According to r2SCAN, lithium strontium orthosilicate (#121) has an average volume per atom of 11.1 A^3/atom. According to r2SCAN, NiIrAlSi (#4) (non-spin-polarized) has a theoretical density of 10.02 g/cm³, a cohesive energy E_c of 5.74 eV atom⁻¹ and a Fermi-level density of states of 0.10 per eV per atom. According to r2SCAN, CaCoIr2Si2 (Cmmm) has an average volume per atom of 15.2 A^3/atom. At the optB86b-vdW level, PbHSI (C2/m) shows an average volume per atom of 25.7 A^3/atom. According to r2SCAN+rVV10, caesium sodium bismuth chloride (#225) has an average volume per atom of 31.2 A^3/atom. In the lab, it shows a volume of 31.87 Å³/atom (298 K, diffraction). According to r2SCAN+rVV10, HgThSe2 (#166) has a bulk modulus B_0 of 19 GPa. According to r2SCAN, La2AlAs (Cmcm) has a magnetization M of 0.00 Bohr magnetons per atom. At the optB86b-vdW level, Li(NH3)Br (#4) shows a computed band gap E_g of an isolated single layer of 3.98 eV.